Simulation summary

SnSi3 in P21/m was studied in CHGNet 0.3.0 (machine-learned potential), where its volume equals 23.6 Å³/atom. Ni2 Ru1 Si6 in #71 was studied in DFT (PBEsol), where its volume equals 13.6 Å³/atom. Within rev-vdW-DF2, As1 B1 In1 N1 in #156 is found to have a volume of 16.3 Å³/atom. TiMo in Cmmm (-0.5% biaxial strain in the (001) plane) was studied in AM05, where its volume equals 15.4 Å³/atom. Within PBE+U, Er2 Gd1 Ge3 Os1 in #63 is found to have a volume of 20.9 Å³/atom. Ba1 O6 Sr1 Ti2 in #123 (ε_[001] = +0.5%, uniaxial) was studied in PET-MAD-S 1.6 (machine-learned potential), where its volume equals 12.4 Å³/atom. O8 Ta3 W1 in #47 was studied in DFT (PBE), where its volume equals 11.9 Å³/atom. Co1 Ni1 Pt2 in #65 (biaxially strained by +2% in the (010) plane) was studied in PET-OMat-S (machine-learned potential), where its volume equals 13.6 Å³/atom. Within PET-OMat-S (machine-learned potential), Cu2 O1 in #166 (remark: doubtful: it relaxed to a cell whose proportions differ from the given one's by over 8%) is found to have a volume of 22.5 Å³/atom. When Cu2 O1 (Pn-3m) is measured, the volume is 12.97 Å³/atom (diffraction). Within DFT (PBE), Co3 Pd1 in #187 is found to have a volume of 12.2 Å³/atom. Within MACE-MPA-0 (machine-learned potential), Al1 Ga1 In1 P3 in #8 is found to have a volume of 22.7 Å³/atom. Within MACE-MPA-0 (machine-learned potential), Al1 Cr4 Cu1 S8 in #216 (biaxially strained by -1% in the (111) plane) is found to have a volume of 17.4 Å³/atom. LaLuAl2O6 in Imm2 was studied in MACE-MPA-0 (machine-learned potential), where its volume equals 10.7 Å³/atom. polar orthorhombic ZrO₂ was studied in SevenNet-l3i5 (machine-learned potential), where its volume equals 11.8 Å³/atom. When ZrO2 (Pca21) is measured, the volume is 11.28 Å³/atom (diffraction). Within SevenNet-l3i5 (machine-learned potential), Co1 Ru1 in #166 (remark: not the ground state) is found to have a volume of 12.5 Å³/atom. wurtzite ZnTe in #186 was studied in PBE+D3(BJ), where its volume equals 28.0 Å³/atom. Measurements on it find a volume of 27.59 Å³/atom (diffraction). Cr2 Hf2 N5 Nb1 in #160 (biaxially strained by -2% in the (0001) plane) was studied in MACE-MPA-0 (machine-learned potential), where its volume equals 10.2 Å³/atom. Within DFT (LDA), SnOS in P4/nmm is found to have a volume of 15.3 Å³/atom. Within DFT (PBE), Ge1 Pt3 in #12 (under 12 GPa pressure) is found to have a volume of 15.0 Å³/atom. MoVN2 in P4/mmm was studied in PET-OMAD-S (machine-learned potential), where its volume equals 9.2 Å³/atom. Cr2 Cs4 S5 in #8 was studied in PET-OMat-S (machine-learned potential), where its volume equals 41.7 Å³/atom. Within DFT (r2SCAN), AlB2-type NbB2 in P6/mmm (+1.5% uniaxial strain along [1-100]) is found to have a volume of 9.3 Å³/atom. Nb1 O8 Ti2 V1 in #35 was studied in MACE-MPA-0 (machine-learned potential), where its volume equals 11.2 Å³/atom. Mo2Ru2CN3 in P3m1 was studied in DFT (PBE), where its volume equals 10.5 Å³/atom.